DFT results

DFT-PBE gives FeAl (Pm-3m) (+1.6% biaxial strain in the (001) plane) a cell volume per atom of 12.0 Å^3/atom. In the lab, unstrained FeAl (Pm-3m) shows a volume of 12.32 Å³/atom (diffraction). DFT (r2SCAN) gives TiWSi$_{4}$ (Amm2) a density of states within about 0.2 eV of the Fermi energy of 0.490 states/eV per atom. MACE-MPA-0 (machine-learned potential) predicts that Mg$_{3}$Y$_{2}$Sb$_{4}$ (P$\bar{4}$3m) has a compression modulus of 43 GPa. DFT-PBE gives TiTa2NbSi8 (Pmm2) a density of states within about 0.4 eV of the Fermi energy of 0.427 states/eV per atom. SevenNet-0 (machine-learned potential) gives YbZrS$_{2}$F$_{2}$ (P4mm) a G$_{H}$ of 46.49 GPa, a Young's modulus (Voigt–Reuss–Hill average) of 122.2 GPa, a c$_{11}$ of 164.9 GPa, a c$_{12}$ of 66.41 GPa, a c$_{13}$ of 85.13 GPa and a c$_{33}$ of 186.5 GPa. PBE0@PBE gives cesium silver indium chloride double perovskite a calculated bandgap energy of 3.04 eV. DFT (r2SCAN) gives HgZnSSe (P3m1) (remark: without LO-TO splitting) a highest phonon wavenumber at q = 0 (without LO–TO splitting) of 314 cm⁻¹. MACE-MPA-0 (machine-learned potential) gives V$_{4}$Ni$_{4}$GeSi$_{3}$ (Pm) a G$_{H}$ of 78.71 GPa and a Young's modulus (Voigt–Reuss–Hill average) of 205.8 GPa. DFT-PBEsol predicts that Pb5SSe2Te2 (R3m) has a mass per unit volume of 8.279 g/cm³, a nearest-neighbor distance averaged over all atoms of 3.074 angstrom, an a-axis length of 4.381 angstrom, a lattice parameter c of 53.62 angstrom and an average distance from the Pb site to its first coordination shell of 3.103 angstrom. DFT-PBE predicts that VO2 (I4/m) (at 5 GPa) has a calculated bandgap energy of 0.00 eV. In the lab, VO2 (monoclinic M1, P21/c) at ambient pressure shows an optical gap of 0.6 eV. PBE+U gives Ag$_{6}$CoO$_{4}$ (P6$_{3}$mc) a maximum local spin moment of 2.600 μ_B. hybrid DFT (HSE06) predicts that InGaN$_{2}$ (P3m1) has a calculated bandgap energy of 1.44 eV. Measurements on In0.5Ga0.5N (alloy, wurtzite, P63mc) find a band gap of 1.75 eV (film, 295 K, optical absorption). PET-OMat-S (machine-learned potential) predicts that Ni$_{3}$SeO$_{6}$ (R3) has a G$_{H}$ of 81.84 GPa, a Young's modulus (Voigt–Reuss–Hill average) of 209.8 GPa, a c$_{11}$ of 293.8 GPa, a c$_{12}$ of 120.2 GPa, a c$_{13}$ of 91.88 GPa and a c$_{33}$ of 253.4 GPa. DFT-PBEsol gives Mo$_{6}$AlPt (Pm$\bar{3}$) a calculated bandgap energy of 0.00 eV. GFN1-xTB (tight binding) gives GaB$_{5}$P$_{6}$ (Cm) (-0.75% (001) biaxial strain) a strain energy of 1.599 meV per atom and an average of the two in-plane principal stresses (tension taken as positive) of -2.532 GPa. DFT-PBE gives SnSi4C5 (P3m1) (remark: doubtful: it includes the strain energy of another functional's geometry) a ΔH$_{f}$ of 0.06 eV/atom. DFT-PBEsol predicts that alpha-zinc phosphide has a calculated smallest direct gap of 0.247 eV. Experiment gives Zn3P2 (P42/nmc) a band gap of 1.5 eV. DFT-PBEsol predicts that AgPt$_{3}$B (P6/mmm) has a ΔH$_{f}$ of -0.19 eV/atom. WC predicts that MnCoAgSn (F$\bar{4}$3m) (-0.8% [111] uniaxial strain) has a density of states within about 0.2 eV of the Fermi energy of 0.797 states/eV per atom, an avg. Fermi velocity v$_{F}$ of 3.716 10⁵ m/s, a spin polarization near E$_{F}$ of -37.66 % and a maximum local spin moment of 3.395 μ_B. r2SCAN+D3(BJ) gives WMoSe$_{2}$Te$_{2}$ (P$\bar{6}$m2) (+1.5% (0001) biaxial strain) (remark: doubtful: the gap is so narrow that the bands may be inverted) a m$_{h}$* (harmonic average over directions) of 0.584 m_e. DFT (r2SCAN) gives Pb2SnTiO6 (P4mm) an electron band mass of 0.55 m_e. DFT-PBE predicts that LiCuCl$_{2}$ (P4/mmm) has a ΔH$_{f}$ of -1.04 eV/atom. rVV10 predicts that TaVP$_{2}$ (Imm2) (remark: doubtful) has a density of states within about 0.2 eV of the Fermi energy of 0.241 states/eV per atom. DFT-PBEsol gives TiTaNb$_{5}$N$_{7}$ (I4mm) ([001], [100] shear strain component = +2.4%) a density of states within about 0.4 eV of the Fermi energy of 0.446 states/eV per atom. LAK predicts that a freestanding sheet of silicon phosphide (isotropic in-plane strain of -1%) has an electron affinity of 3.73 eV. DFT (r2SCAN) gives Nb$_{3}$Cr$_{3}$C$_{4}$ (P4mm) (at 2.5 GPa) an a-axis length of 3.107 angstrom, a lattice parameter c of 12.28 angstrom, a mass per unit volume of 6.760 g/cm³, a nearest-neighbor distance averaged over all atoms of 2.041 angstrom and an average distance from the Cr site to its first coordination shell of 2.097 angstrom. PET-MAD-S 1.6 (machine-learned potential) gives TiTa$_{2}$Nb$_{3}$N$_{6}$ (Cm) ([001], [010] shear strain component = +4.5%) a strain energy of 10.09 meV per atom and a tangential stress of 6.669 GPa. PBE+D3(BJ) predicts that AlB$_{3}$P$_{4}$ (P$\bar{6}$m2) has a ΔH$_{f}$ of 0.45 eV/atom. MACE-MPA-0 (machine-learned potential) gives CaS2 (I4/mmm) a frequency of the lowest Γ-point optical mode (negative values denote imaginary frequencies) of 57.58 cm⁻¹. DFT (r2SCAN) gives TiMoAl$_{2}$ (Pmmm) (at 3 GPa) a density of states within about 0.2 eV of the Fermi energy of 0.484 states/eV per atom. PET-OMat-S (machine-learned potential) gives ZrTa$_{5}$C$_{6}$ (P$\bar{3}$m1) (-1% [11$\bar{2}$0] uniaxial strain) a cell volume per atom of 11.4 Å^3/atom. DFT (LDA) gives Ga2Se2Te (R3m) a frequency of the lowest Γ-point optical mode (negative values denote imaginary frequencies) of -34.47 cm⁻¹.